Calculations on monoclinic Bi3 O5 Rb1 (space group P21/c, monoclinic) with r²SCAN yield a bulk modulus of 21 GPa. With r2SCAN+rVV10, we obtain for orthorhombic Au2 Cs2 Pd1 (space group Immm, orthorhombic) a net moment of 0.0 μB/atom. As measured, NaVO3 (Cc) has a volume of 13.74 Å³/atom (diffraction). With GGA-PBEsol, we obtain for α-sodium metavanadate a volume of 14 Å³/atom. Calculations on trigonal As2 Ge1 Ni10 Zn8 (space group P-3m1, trigonal) with r²SCAN yield a density of 8.16 g/cm³, an energy above competing phases of 48 meV/atom, a cohesive energy of 3.45 eV/atom and a states at Fermi level of 0.49 per eV per atom.